Calculated properties

Task: estimate the r²SCAN+D3(BJ)-ATM result for alpha-vanadium(V) oxide ([010], [100] shear strain component = +1.5%) (remark: without LO-TO splitting).
Answer: highest phonon wavenumber at q = 0 (without LO–TO splitting) 1048 cm⁻¹
In the lab, unstrained V2O5 (layered V2O5 (PDF 41-1426), Pmmn) shows a highest zone-centre phonon of 996 cm⁻¹ (powder, operando Raman spectroscopy).

Q: What does PET-OMat-S+D3(BJ) (machine-learned potential) give for Cu2Ga2Se3S (space group C2) (at 4 GPa)?
A: The frequency of the lowest Γ-point optical mode (negative values denote imaginary frequencies) is 44.67 cm⁻¹.

Task: estimate the MACE-MPA-0 (machine-learned potential) result for CdZn3Te4 (space group P-4m2).
Answer: enthalpy of formation -0.49 eV per atom

Task: estimate the PET-OMAD-S (machine-learned potential) result for Cd6SnO8 (space group Fm-3m) (remark: without LO-TO splitting).
Answer: highest phonon wavenumber at q = 0 (without LO–TO splitting) 511 cm⁻¹

Task: estimate the DFT-PBEsol result for NaLi3TiS4 (space group P-43m).
Answer: low-frequency dielectric constant 6.2

Q: What does DFT-HSE06 give for CaAg2GeS4 (space group I222)?
A: The calculated smallest direct gap is 1.745 eV.

Q: What does DFT-r2SCAN give for kesterite Cu2ZnSnSe4 (space group I-4) (at 6 GPa)?
A: The frequency of the lowest Γ-point optical mode (negative values denote imaginary frequencies) is 50.61 cm⁻¹, the average κ_L at room temperature is 7.193 W/(m K), the phonon thermal conductivity κ_ph in the plane normal to c at room temperature is 7.062 W/(m K), the c-axis phonon thermal conductivity κ_ph at room temperature is 7.456 W/(m K) and the directionally averaged lattice thermal conductivity at room temperature without isotope scattering is 7.319 W/(m K).
Measurements on Cu2ZnSnSe4 (I-4) at ambient pressure find a thermal conductivity of 3.2 W/(m K) and a thermal conductivity of 3.3 W/(m K) (300 K).

Task: estimate the DFT-HSE06 result for CuAu-ordered GaAlAs2 (under biaxial strain of -1.5% in the (100) plane).
Answer: calculated electronic band gap 1.75 eV

Task: estimate the DFT-PBEsol result for SnSi4C3Ge2 (space group Cm) (remark: without LO-TO splitting).
Answer: highest phonon wavenumber at q = 0 (without LO–TO splitting) 799 cm⁻¹

Task: estimate the DFT-r2SCAN result for NbAl (space group P4/nmm).
Answer: basal-plane ρλ 9.358 10⁻¹⁶ Ω m² and product of resistivity and electron mean free path along the c direction 12.66 10⁻¹⁶ Ω m²

Task: estimate the HISS result for InGa3As4 (space group Pmm2) (remark: without LO-TO splitting).
Answer: highest phonon wavenumber at q = 0 (without LO–TO splitting) 278 cm⁻¹

Task: estimate the PET-OMAD-S (machine-learned potential) result for Ag2CuAuGa8 (space group I4/mmm).
Answer: polycrystalline shear modulus in the Voigt-Reuss-Hill approximation 13.33 GPa, modulus of elasticity (Hill average) 37.79 GPa, maximum phonon frequency at Γ (simulation cell) 209.4 cm⁻¹, alloy formation enthalpy from the P4/mmm parent compounds AgCuGa4 and AgAuGa4 -0.295 meV atom⁻¹, Poisson's ratio (Hill) 0.418 and polycrystalline longitudinal sound velocity 3.450 km s⁻¹

Task: estimate the DFT-r2SCAN result for InBiS2 (space group R-3m).
Answer: maximum phonon frequency at Γ (simulation cell) 215.0 cm⁻¹

Task: estimate the DFT-r2SCAN result for CaAg4P2 (space group Cmmm) (under biaxial strain of +1.6% in the (001) plane).
Answer: longest Ag–neighbour distance in the first coordination sphere 2.929 Å and strain perpendicular to the (001) plane -1.701 %

Task: estimate the DFT-r2SCAN result for BaAgIn6 (space group P4/mmm).
Answer: enthalpy of formation -0.35 eV per atom

Task: estimate the B3LYP result for Pb3CdSe2Te2 (space group R3m).
Answer: calculated smallest direct gap 1.477 eV